Task: estimate the PBE+D3(BJ)+U result for orthorhombic zinc silicon nitride (biaxially strained by +0.5% in the (001) plane).
Answer: calculated direct gap Eg,dir 4.276 eV

Task: estimate the PBE+D3(BJ) result for Hf1 S2 Se2 W1 (P-6m2, No. 187).
Answer: ρ_calc 7.900 g cm⁻³, avg. NN distance rNN 2.543 angstrom, lattice parameter along the a axis 3.372 angstrom, lattice parameter c 12.48 angstrom and average distance from the Hf site to its 6 nearest neighbors 2.626 angstrom

Q: What does DFT-PBE give for a sheet of BiSb5Te9 (+1% uniaxial strain along a shortest lattice vector)?
A: The lattice parameter along the a axis is 4.372 angstrom, the unit cell dimension b is 22.48 angstrom, the avg. NN distance rNN is 3.052 angstrom, the z_max − z_min of the atomic positions is 7.463 angstrom, the minimum distance from Te to its nearest neighbors is 2.993 angstrom and the first-shell Te bond distance (max.) is 3.258 angstrom.

Experiment gives CoCr2O4 (Fd-3m) a formation enthalpy of -2.12 eV/atom (298 K, thermochemical tables).
Task: estimate the DFT-PBEsol result for CoCr2O4 (cobalt chromite) (F-43m, No. 216) (remark: doubtful: it includes the strain energy of another functional's geometry).
Answer: ΔEf -1.60 eV atom⁻¹